First-principles data

- B1 C1 Ni1 Y1 (P4/nmm, No. 129): r2SCAN meta-GGA atomic volume 12 Å3/atom
- B2 RhGa (Pm-3m): r²SCAN+SOC atomic volume 14 Å3/atom; vs expt.: volume 13.55 Å³/atom (diffraction)
- ordered AlAs0.75P0.25 (P-43m, No. 215): r2SCAN meta-GGA atomic volume 22 Å3/atom
- fcc copper: GGA-PBEsol atomic volume 11 Å3/atom; vs expt.: volume 11.81 Å³/atom (diffraction)
- hcp Hf (P63/mmc), -2% biaxial strain in the (0001) plane: PET-OMat-S (machine-learned potential) atomic volume 22 Å3/atom; vs expt.: unstrained Hf (P63/mmc): volume 22.38 Å³/atom (diffraction)
- ordered Si0.5Ge0.5 (P-6m2, No. 187), +3.6% biaxial strain in the (0001) plane: r2SCAN meta-GGA atomic volume 23 Å3/atom
- lithium niobite (LiNbO2), at 16 GPa: GGA-PBEsol atomic volume 9 Å3/atom; vs expt.: LiNbO2 (P63/mmc) at ambient pressure: volume 9.66 Å³/atom (diffraction)
- NiAs-type vanadium monophosphide: SevenNet-0 (machine-learned potential) atomic volume 13 Å3/atom; vs expt.: volume 13.62 Å³/atom (diffraction)
- ordered Ba0.75Sr0.25 (Fm-3m, No. 225): GGA-PBEsol atomic volume 56 Å3/atom
- Al3 Cu2 (P-3m1, No. 164), -1% biaxial strain in the (0001) plane: rVV10 atomic volume 15 Å3/atom
- rock-salt columbium carbide (Fm-3m, No. 225): PET-OMAD-S (machine-learned potential) atomic volume 11 Å3/atom; vs expt.: volume 11.16 Å³/atom (diffraction)
- cubic diamond (carbon), +1.6% biaxial strain in the (001) plane: SCC-DFTB (tight binding) atomic volume 6 Å3/atom; vs expt.: unstrained C (Fd-3m): volume 5.67 Å³/atom (323 K, diffraction)
- Mo2 Ti1 (I4/mmm, No. 139): GGA-PBEsol atomic volume 15 Å3/atom
- C1 Hf1 Ti1 (R3m, No. 160): r2SCAN meta-GGA atomic volume 15 Å3/atom
- ordered Si0.5Ge0.25Sn0.25 (P-4m2, No. 115), +1% biaxial strain in the (001) plane: GGA-PBEsol atomic volume 24 Å3/atom
- rutile tin(IV) oxide, -3% biaxial strain in the (001) plane: MACE-MPA-0+D3(BJ) (machine-learned potential) atomic volume 12 Å3/atom; vs expt.: unstrained SnO2 (P42/mnm): volume 11.92 Å³/atom (diffraction)
- Ge1 Si1 Ta1 (P4/nmm, No. 129): PET-OMat-S (machine-learned potential) atomic volume 16 Å3/atom
- ordered Mg0.5Zn0.5O (R3m, No. 160): PET-MAD-S 1.6 (machine-learned potential) atomic volume 12 Å3/atom
- Ge1 In2 Mg1 N4 (I-4, No. 82): GGA-PBEsol atomic volume 13 Å3/atom
- Al2 Rh1 Ru1 (P4/mmm, No. 123): MACE-MPA-0 (machine-learned potential) atomic volume 14 Å3/atom
- C1 Si7 (R3m, No. 160): GGA-PBEsol atomic volume 18 Å3/atom
- zinc-blende indium monophosphide (F-43m, No. 216), at 2 GPa: Vashishta (force field) atomic volume 25 Å3/atom; vs expt.: InP (F-43m) at ambient pressure: volume 25.27 Å³/atom (diffraction)
- cubic cadmium difluoride, at 10 GPa: PET-OMAD-S (machine-learned potential) atomic volume 12 Å3/atom; vs expt.: CdF2 (Fm-3m) at ambient pressure: volume 13.03 Å³/atom (diffraction)
- delafossite CuInO2 (R-3m): revPBE+D3(BJ) atomic volume 14 Å3/atom; vs expt.: volume 13.60 Å³/atom (diffraction)